At the optB88-vdW level, a neutral In-on-Pt antisite (site 2 of 4) in Ti2Pt9In in P4/mmm (24-atom cell) shows a near-Fermi-level density of states (DOS, window half-width ≈ 0.4 eV) of 0.628 states/eV per atom.
At the HSEsol level, a neutral In-on-Ta antisite in TaNi6In in P4/mmm (32-atom cell) (remark: doubtful: the average over energy may be far from the value at the Fermi level itself, and can even change the other way) shows a near-Fermi-level density of states (DOS, window half-width ≈ 0.4 eV) of 0.323 states/eV per atom.
According to N12, RhSn2 in I4/mcm has a near-Fermi-level density of states (DOS, window half-width ≈ 0.4 eV) of 0.405 states/eV per atom.
According to r²SCAN, a neutral Ta-on-Mo antisite (next to 8 Mo) in Ta3Mo5 in P4/mmm (32-atom cell) has a near-Fermi-level density of states (DOS, window half-width ≈ 0.4 eV) of 0.580 states/eV per atom.
According to LAK, La2AgAl7 in P4mm has a near-Fermi-level density of states (DOS, window half-width ≈ 0.4 eV) of 0.326 states/eV per atom.
According to r²SCAN, Ba2Ag3GaAl4 in C222 has a near-Fermi-level density of states (DOS, window half-width ≈ 0.4 eV) of 0.531 states/eV per atom.
According to BEEF-vdW, Cu substituting for Co in Co2ZnGe in P4/mmm (1 in 16) (remark: doubtful: the cells may be in different spin or electronic states, so their differences needn't come from the stated change) has a near-Fermi-level density of states (DOS, window half-width ≈ 0.4 eV) of 0.577 states/eV per atom.
At the r²SCAN level, Pd8Al7Ir in P1 (far pair) (remark: doubtful: the average over energy may be far from the value at the Fermi level itself, and can even change the other way) shows a near-Fermi-level density of states (DOS, window half-width ≈ 0.4 eV) of 0.377 states/eV per atom.
At the r²SCAN+D3(BJ)-ATM level, a neutral In-on-Zr antisite (site 2 of 2) in Zr3In in P63/mmc (32-atom cell) (remark: doubtful: the average over energy may be far from the value at the Fermi level itself, and can even change the other way) shows a near-Fermi-level density of states (DOS, window half-width ≈ 0.4 eV) of 0.897 states/eV per atom.
According to rVV10, a substitutional As impurity at the Se site (site 5 of 8) in Pt5Se8Te2 in P3m1 (1 in 24) has a near-Fermi-level density of states (DOS, window half-width ≈ 0.4 eV) of 0.330 states/eV per atom.
According to HSE, a neutral Ag vacancy (next to 7 Ag, 2 Au and 2 Zn) in Au3Ag7Zn in P3 (33-atom cell) has a near-Fermi-level density of states (DOS, window half-width ≈ 0.4 eV) of 0.222 states/eV per atom.
According to HSE, Ru6CuIr2Co6 in Cm (remark: not the ground state) has a near-Fermi-level density of states (DOS, window half-width ≈ 0.4 eV) of 0.533 states/eV per atom, a spin polarisation in the vicinity of the Fermi level of -5.52 % and a maximum spin magnetic moment on a single atom of 2.187 μB.
According to HSE, a substitutional Ga impurity at the Zn site (8-fold site) in YNiZn4 in P-6m2 (4.17% Ga) has a near-Fermi-level density of states (DOS, window half-width ≈ 0.4 eV) of 0.400 states/eV per atom.
According to HSE12s, a substitutional Bi impurity at the Cu site (site 1 of 2) in enargite-type Cu3SbS4 (1 in 12) has a near-Fermi-level density of states (DOS, window half-width ≈ 0.4 eV) of 0.002 states/eV per atom.
According to HSE06+D3(BJ), Hf4S4SeTe3 in P3m1 has a near-Fermi-level density of states (DOS, window half-width ≈ 0.4 eV) of 0.181 states/eV per atom.
At the GGA-PBEsol level, a neutral N vacancy (site 1 of 3) in Ti8N4O in P-4m2 (26-atom cell) shows a near-Fermi-level density of states (DOS, window half-width ≈ 0.4 eV) of 0.634 states/eV per atom.
At the HSE level, Mg4Au2Zn in R-3m shows a near-Fermi-level density of states (DOS, window half-width ≈ 0.4 eV) of 0.245 states/eV per atom.
At the r²SCAN level, a substitutional Zn impurity at the Si site in Mg3Y3PtSi2 in P31m (1 in 12) shows a near-Fermi-level density of states (DOS, window half-width ≈ 0.4 eV) of 0.391 states/eV per atom.
At the r²SCAN level, Al4Ti2C5 in R-3m shows a near-Fermi-level density of states (DOS, window half-width ≈ 0.4 eV) of 0.170 states/eV per atom.
According to HSE, a neutral N vacancy (next to 2 Hf and 4 Zr) in Hf2Zr5NbN8 in P2/m (32-atom cell) has a near-Fermi-level density of states (DOS, window half-width ≈ 0.4 eV) of 0.274 states/eV per atom.
According to r²SCAN, SrY3Pd4 in Cm has a near-Fermi-level density of states (DOS, window half-width ≈ 0.4 eV) of 0.603 states/eV per atom and an alloy formation enthalpy from the Cmcm parent compounds YPd and SrPd of 43.05 meV per atom.
According to HSE, Mn3SnC in Cmcm (remark: doubtful: it relaxed to a cell whose proportions differ from the given one's by over 8%) has a near-Fermi-level density of states (DOS, window half-width ≈ 0.4 eV) of 0.223 states/eV per atom, a spin polarisation in the vicinity of the Fermi level of 14.74 % and a maximum spin magnetic moment on a single atom of 3.914 μB. As measured, Mn3SnC (cubic antiperovskite, Pm-3m) has an ordered moment of 2.5 μB (for Mn, 6 K, neutron powder diffraction).
At the HSE06+D3(BJ) level, Bi substituting for Nb in NbReS4 in P-1 (1 in 6) shows a near-Fermi-level density of states (DOS, window half-width ≈ 0.4 eV) of 0.110 states/eV per atom.
At the r²SCAN level, Zr substituting for Hf (site 4 of 4) in Hf7C3 in R-3m (1 in 28) shows a near-Fermi-level density of states (DOS, window half-width ≈ 0.4 eV) of 0.537 states/eV per atom.